First-principles data

NiSiP2 (P3m1), (11-20) surface, 8.6 Å film; LDA (remark: doubtful: it includes the strain energy of another functional's geometry); surface energy 1.01 J/m²
C3NH5Br (P-1); r2SCAN+rVV10; volume 10.4 Å³ per atom; vs lab value: volume 10.66 Å³/atom (100 K, diffraction)
TiNiP (Pnma), (001) surface, 10.3 Å film; HSE06; computed band gap 0.00 eV
Co3Al4 intermetallic (R3m), Ni_Co defect (site 3 of 3), 16.7% Ni; PBEsol; lattice constant a 2.700 Å; lattice constant c 42.96 Å; mean distance from the doped site to its 12 nearest neighbours 2.582 Å; change in volume per atom 0.564 %
calcium manganese chloride (CaMnCl6), Mn_Cl^{0} defect in a sheet, 32-atom cell; PBEsol (remark: doubtful: a label or description may not fit the structure that was computed); height between the outermost atoms 4.119 Å; mean outward shift of the defect site's first shell of neighbours 0.193 Å; largest shift of a host atom 3.114 Å
ruthenium zinc oxide (RuZnO4) (P2/c), (001)-oriented surface, 7.5 Å film; r2SCAN; ionization energy 6.42 eV
Ca2Mg5As3N2 (I4/mmm); r2SCAN; density of states within about 0.4 eV of the Fermi level 0.464 states/eV per atom
indium tin vanadium bromide (InSnVBr6) (P312); LDA; largest spin moment on one atom 2.415 μB
monoclinic FeAsO4 (P21/c), (010) surface, 12.2 Å film; HSE06 (remark: not the ground state); largest spin moment on one atom 4.087 μB
Sr2Cu intermetallic (C2/m), O_i^{0} defect, 36-atom cell, Cu-rich; MACE-MPA-0 (machine-learned potential); formation energy -5.10 eV
TiPt3SSe7 (Cm), neutral Se vacancy (site 3 of 7), 24-atom cell, from the pure elements; r2SCAN+D3(BJ); formation energy 2.04 eV
zirconium cobalt phosphide (ZrCo2P2) (I4/mmm), (100)-oriented surface, 7.3 Å film; r2SCAN (remark: doubtful); work function 4.56 eV
SrS2 (strontium disulfide) (C2/c), Cl_S defect, 1 in 16; r2SCAN+rVV10 (remark: doubtful); net spin moment of the cell 0.333 μB; largest spin moment on one atom 0.116 μB
Sn3Ge2Si7 (P3m1), C_Si defect (site 7 of 7), 1 in 21; HSE06 (remark: doubtful: it includes the strain energy of another functional's geometry); substitution energy 1.28 eV
zinc-blende gallium(III) nitride, Zr_Ga defect, 1 in 16; HSE06; computed gap between filled and empty levels 0.000 eV
lead titanium tin oxide (Pb3TiSn2O9) (P3m1), v_Pb^{0} defect (site 1 of 3), 30-atom cell; r2SCAN; net spin moment of the cell 1.992 μB; largest spin moment on one atom 0.185 μB
Sc2FeSiGe (C2/m); r2SCAN; density of states within about 0.4 eV of the Fermi level 0.588 states/eV per atom; shear modulus (Hill average) 78.56 GPa; Young's modulus (Hill average) 194.0 GPa; Poisson's ratio (Hill average) 0.235; longitudinal speed of sound in a polycrystal 6.749 km/s; transverse speed of sound in a polycrystal 3.973 km/s
epsilon-tricobalt nitride, P_N defect, 1 in 6; MACE-MPA-0 (machine-learned potential); substitution energy -0.27 eV
magnesium molybdenum silicide (MgMo2Si2) (P4/mbm), (100)-oriented surface, 13.2 Å film; r2SCAN+SOC; work function 4.30 eV
MgPd4Sn2 intermetallic (R-3m), Cu_Pd defect (5-fold site), 1 in 16; HSE06 (remark: doubtful: it includes the strain energy of another functional's geometry); substitution energy 1.12 eV
SnGe2C3Si2 (P1); SevenNet-0 (machine-learned potential); bulk modulus 141 GPa
Mg3HfTi2N6 (C2/m), neutral N interstitial, 48-atom cell; PBEsol; net spin moment of the cell 1 μB; largest spin moment on one atom 0.217 μB
scandium rhodium germanide (ScRhGe) (Pnma); PBEsol; density of states within about 0.4 eV of the Fermi level 0.480 states/eV per atom
TiNb2Sn (F-43m), (110) surface, 9.3 Å film; r2SCAN; work function 4.32 eV
PdSn (P63/mmc); HSE06 (remark: doubtful: it includes the strain energy of another functional's geometry); formation energy -0.63 eV per atom
Mg2FeGa3 intermetallic (Cmcm), (110)-oriented surface, 9.0 Å film; optPBE-vdW; computed band gap 0.00 eV
PtAgCu5Al intermetallic (R3m), (11-20)-oriented surface, 4.2 Å film; r2SCAN; surface energy 1.40 J/m²
ordered Hf0.5Ti0.5Te2 (P2/m), Y_Hf defect, 1 in 4; HSEsol; density of states within about 0.4 eV of the Fermi level 0.170 states/eV per atom
beryllium zinc sulfide (BeZnS2) (Pmc2_1), (010)-oriented surface, 6.3 Å film; HSE06; surface energy 0.51 J/m²
strontium ruthenium rhodium silicide (Sr2RuRhSi2) (P-4m2), Rh_Si^{0} defect, 24-atom cell; PBEsol; density of states within about 0.4 eV of the Fermi level 0.549 states/eV per atom
uranium iron boride (UFe2B6) (Immm), Se_B defect (3-fold site), 1 in 18; PBEsol; substitution energy 5.34 eV
HfSnPtSe6, sheet; mTASK; ionization energy 6.06 eV